the alpha-quartz GeO2(0001) surface [P3221] (film 7.7 angstroms in thickness) was studied in HSE06@PBE, where its calculated band gap equals 4.3 eV. Measurements on bulk GeO2 (hexagonal, quartz type, P3121) find a band gap of 6.6 eV.
the NiTi(010) surface [P21/m] (film 11.9 angstroms in thickness) was studied in r2SCAN+rVV10, where its calculated band gap equals 0.0 eV. Experimentally, bulk NiTi (martensite, P21/m) has a band gap of 0 eV (metallic, no gap).
the ordered Ta0.5Nb0.5P(010) surface [Imm2] (film 8.4 angstroms in thickness) was studied in r2SCAN meta-GGA, where its calculated band gap equals 0.0 eV.
the anatase-type ZrO2(110) surface [I41/amd] (film 4.2 angstroms in thickness) was studied in HSE06@PBE, where its calculated band gap equals 4.8 eV. When ZrO2 (phase not stated) is measured, the band gap is 5.8 eV (gate oxide).
Within DFT (PBEsol), NaLaHfZrO6 [Cm] is found to have a calculated band gap of 3.9 eV.
Within RPBE, the zinc-blende CdSe(110) surface [F-43m] (film 12.9 angstroms in thickness) is found to have a calculated band gap of 1.4 eV. Measurements on bulk CdSe (sphalerite, F-43m) find a band gap of 1.7 eV (300 K, direct).
Within DFT (PBE), hexagonal Ag2O [P-3m1] is found to have a calculated band gap of 0.0 eV. When Ag2O (Pn-3m) is measured, the band gap is 1.2 eV (300 K).
A free-standing 2D crystal of r-BN [R3m] (number of layers: 3) was studied in r2SCAN meta-GGA, where its calculated band gap equals 4.8 eV. In the lab, BN (R3m) shows an optical gap of 6.15 eV (film, 1 layer, 4 K, deep-UV reflectance contrast).
Within DFT (PBE), a free-standing 2D crystal of SnWS4 is found to have a calculated band gap of 0.0 eV.
ordered Al0.25In0.25Ga0.5As [Pm] was studied in revPBE+D3(BJ), where its calculated band gap equals 0.3 eV.
InGaO3 [R3c] was studied in HSE06 hybrid DFT, where its calculated band gap equals 3.4 eV. In experiments on InGaO3 (β-Ga2O3 type, C2/m), the band gap is 3.3 eV (approximate).
Within rSCAN, the (11-20) surface of CuPt-ordered InGaP2 [R3m] (6.0 Å film) is found to have a calculated band gap of 0.8 eV. Measurements on bulk Ga0.5In0.5P (CuPt-ordered, R3m) find a band gap of 1.85 eV (298 K, ordered alloy, smallest gap observed).